DFT results

Compound  Space group  System  Theory  Remark  Result  lab value
tetragonal Rb2TlScCl6  P4/mmm  -  rev-vdW-DF2  -  DOS within ~0.2 eV of E_F 0.171 states/eV per atom  -
tetragonal VHfS4  I-4  spins alternating (110) planes  MS-B86bl  doubtful: it includes the strain energy of another functional's geometry  energy relative to the ferromagnetically initialized configuration 17.18 meV per V atom  -
tetragonal TaAl  P4/mmm  -  r2SCAN  -  DOS within ~0.2 eV of E_F 0.383 states/eV per atom; mean Fermi speed 6.159 10⁵ m/s  -
orthorhombic Ta2W6NbMo  Amm2  -  PBEsol  -  computed bandgap energy 0.00 eV  -
tetragonal Sc2Rh4PbAl  P4/mmm  -  rev-vdW-DF2  -  E_form -0.81 eV atom⁻¹  -
YSc2Pd3  P4/mmm  -0.8% biaxial strain in the (001) plane  PET-MAD-S 1.6 (machine-learned potential)  -  E_strain 1.108 meV per atom; avg. in-plane stress (+ = tension) -1.169 GPa  -
cubic Cu3Ag  Pm-3m  on the lattice of Pt3Ag  BLYP  -  DOS within ~0.2 eV of E_F 0.363 states/eV per atom; mean Fermi speed 9.315 10⁵ m/s  -
tetragonal LaNiBC  P4_1  -  PBE  -  largest on-site spin moment 0.000 μB  -
TiMnFe4  F-43m  -  PBEsol  -  E_form -0.13 eV atom⁻¹  -
tetragonal Li4HfS4  I-42m  -  PET-OMAD-S (machine-learned potential)  -  Voigt–Reuss–Hill shear modulus 10.02 GPa; modulus of elasticity (Hill average) 26.57 GPa; c11 59.71 GPa; c12 12.59 GPa; c13 18.30 GPa; c33 26.43 GPa  -
orthorhombic Cr2CuN  Pmmn  -  PET-OMat-S (machine-learned potential)  -  E_form -0.13 eV atom⁻¹  -
tetragonal MoW6Al  P4/mmm  -  MACE-MPA-0 (machine-learned potential)  -  min. optical phonon freq. at Γ (imag. as negative) 109.0 1/cm  -
SrMg4O5  C2/m  -  PBEsol  -  E_form -2.69 eV atom⁻¹  -
orthorhombic Fe3Ga2Si4  Cmcm  -  PBEsol  -  Debye temperature Θ_D from the average sound velocity 592.0 K  -
monoclinic PbS2 (lead(IV) sulfide)  P2_1/c  -  HSE06  -  computed bandgap energy 1.62 eV  -
triclinic SnAu2H8  P-1  +0.8% uniaxial strain along [100]  r²SCAN-L  doubtful: the average over energy may be far from the value at the Fermi level itself, and can even change the other way  DOS within ~0.4 eV of E_F 0.036 states/eV per atom  -
cubic Mo4Cr3WMn4Ga4  P-43m  on the lattice of Mo4Cr3WMn4Al4  PBEsol  -  computed bandgap energy 0.00 eV  -
tetragonal BaRh2Bi2  I4/mmm  -  r²SCAN+rVV10  doubtful: it includes the strain energy of another functional's geometry  E_form -0.47 eV atom⁻¹  -
TaCoIrNi  Pmmm  -  LDA  -  magneto-crystalline anisotropy energy per atom (positive values indicate an easy axis) 0.012 meV per atom; MCA energy density (+ easy axis, − easy plane) 0.154 MJ/m³; atomic orbital magnetic moment (most magnetic element) 0.033 μB; Poisson's ratio ν_H in the Hill approximation 0.285; longitudinal wave speed c_L in a polycrystal 5.573 km s⁻¹; speed of sound (shear waves, polycrystal) 3.054 km s⁻¹  -
Mg2Sn2S3Se  R-3m  -  PET-OMAD-S (machine-learned potential)  -  min. optical phonon freq. at Γ (imag. as negative) 61.47 1/cm  -
FeNi8Cu2  C2/m  -  PBEsol  -  lattice parameter a 12.58 Å; unit-cell parameter b 3.489 Å; cell length c 5.512 Å; calculated density 9.285 g cm⁻³; mean nearest-neighbor separation 2.445 Å; β angle of the conventional unit cell 105.3 °  -
cubic Ga4P3N  Pm-3m  on the lattice of Ga4As3N  LAK  doubtful  DOS within ~0.2 eV of E_F 0.509 states/eV per atom  -
CoPt2Pd  P4/mmm  -  PBEsol  -  DOS within ~0.2 eV of E_F 1.095 states/eV per atom; mean Fermi speed 3.796 10⁵ m/s; spin polarization near the Fermi level -24.70 %; Voigt–Reuss–Hill shear modulus 102.1 GPa; modulus of elasticity (Hill average) 269.5 GPa; c11 435.4 GPa  -
monoclinic C6H6BrN  P2_1/m  at 6 GPa  r²SCAN+D3(BJ)  -  mean atomic volume 8.6 Å^3/atom  C6H6BrN (P21/m) at ambient pressure: volume 11.43 Å³/atom (120 K, diffraction)
rhombohedral In2Ga2AsSb3  R-3m  on the lattice of In2Ga2PSb3  PBEsol  -  bulk modulus 71 GPa  -
rhombohedral CuZrF6 (copper(II) hexafluorozirconate)  R-3  -  PBEsol  -  magnetic moment 0.12 Bohr magnetons per atom  -
LiCa2RuO6  I4/m  +1.6% uniaxial strain along [110]  HSE06  -  magnetic moment 0.10 Bohr magnetons per atom  -
AuAs3O8  C2/m  -  PBEsol  doubtful  hole effective mass (harmonic mean over directions) 3.402 m_e  -
trigonal La2CCl2  P-3m1  -  LDA+U  doubtful: the gap is so narrow that the bands may be inverted  hole effective mass (harmonic mean over directions) 1.745 m_e  -
orthorhombic ordered Ta0.5Nb0.5N  Imm2  -3% biaxial strain in the (001) plane  PBEsol  -  E_strain 55.01 meV per atom; avg. in-plane stress (+ = tension) -28.67 GPa  -
tetragonal Rh2ZnPdBi8  I4/mmm  -  PBEsol  -  mean atomic volume 25.4 Å^3/atom  -
MgLa2Cu3Al4  P-4m2  -  r2SCAN  -  Voigt–Reuss–Hill shear modulus 38.43 GPa; modulus of elasticity (Hill average) 99.07 GPa; c11 124.8 GPa; c12 48.46 GPa; c13 63.41 GPa; c33 104.2 GPa  -